DFT results

| Formula | Symmetry | System | Functional | Remark | Highest phonon wavenumber at q = 0 (without LO–TO splitting) [1/cm] | experimental value |
|---|---|---|---|---|---|---|
| TiPdPtAu | I-4m2 | - | r²SCAN | without LO-TO splitting | 208 | - |
| AlInO3 | P63/mmc | - | MACE-MPA-0 (machine-learned potential) | without LO-TO splitting | 731 | - |
| rock-salt ZrC | Fm-3m | - | HSEsol | without LO-TO splitting | 423 | zone-centre TO phonon 13 THz (zone-centre optical mode, TO and LO not distinguished) |
| rutile stannic oxide | - | -1.2% biaxial strain in the (100) plane | rigid-ion Morse (force field) | without LO-TO splitting | 868 | unstrained SnO2 (rutile, P42/mnm): highest zone-centre phonon 779.2 cm⁻¹ (powder, Raman) |
| CuGeTi2 | #123 | +0.5% biaxial strain in the (001) plane | HSEsol | without LO-TO splitting | 343 | - |
| magnesium germanium nitride | #122 | - | GGA-PBEsol | without LO-TO splitting | 737 | - |
| IrN2 | P21/c | -0.75% uniaxial strain along [100] | PET-OMat-S (machine-learned potential) | without LO-TO splitting | 853 | - |
| Hf2NbS12V5 | #1 | +3.6% biaxial strain in the (001) plane, other dimensions held | GGA-PBEsol | without LO-TO splitting | 420 | - |